pyrite-type RhTe2: calculated and measured properties

### Lattice constant a
| source | value | notes |
|---|---|---|
| r2SCAN | 6.5 Å | calculated |
| PBE | 6.528 Å | calculated |
| PBEsol | 6.429 Å | calculated |
| lab | 6.442 Å | C2 |
| lab | 6.441 Å | pyrite, low-temperature form |

### Band gap
| source | value | notes |
|---|---|---|
| HSE06 | 0.00 eV | calculated |
| AM05 | 0.00 eV | calculated |
| HSE03 | 0.00 eV | calculated |
| r2SCAN+rVV10 | 0.00 eV | calculated |
| PBE | 0.00 eV | calculated |
| PBEsol | 0.00 eV | calculated |
| r2SCAN | 0.00 eV | calculated |
| revPBE | 0.00 eV | calculated |
| MS2 | 0.00 eV | calculated |
| rVV10 | 0.00 eV | calculated |
| LDA | 0.00 eV | calculated |
| optB88-vdW | 0.00 eV | calculated |
| lab | 0 eV | a metal, no gap |

### Superconducting temperature
| source | value | notes |
|---|---|---|
| anisotropic Eliashberg theory in PBEsol | 3.7 K | calculated |
| isotropic Eliashberg theory in PBEsol | 3 K | calculated |
| lab | 1.51 K | pyrite type, low-temperature modification |
| lab | 1.5 K | - |

### Volume
| source | value | notes |
|---|---|---|
| PBEsol | 22.14 Å³/atom | calculated |
| MACE-MPA-0 (machine-learned potential) | 23.09 Å³/atom | calculated |
| optB88-vdW | 23.45 Å³/atom | calculated |
| PBE | 23.18 Å³/atom | calculated |
| r2SCAN+rVV10 | 22.57 Å³/atom | calculated |
| PET-OMAD-S (machine-learned potential) | 22.35 Å³/atom | calculated |
| PET-OMat-S (machine-learned potential) | 23.13 Å³/atom | calculated |
| r2SCAN | 22.88 Å³/atom | calculated |
| lab | 22.27 Å³/atom | diffraction |

### Density
| source | value | notes |
|---|---|---|
| r2SCAN+rVV10 | 8.78 g/cm³ | calculated |
| r2SCAN | 8.66 g/cm³ | calculated |
| PBEsol | 8.95 g/cm³ | calculated |
| optB88-vdW | 8.45 g/cm³ | calculated |
| PBE | 8.55 g/cm³ | calculated |
| lab | 8.84 g/cm³ | pyrite, polycrystal |
| lab | 8.89 g/cm³ | pyrite, polycrystal, X-ray density from lattice parameter |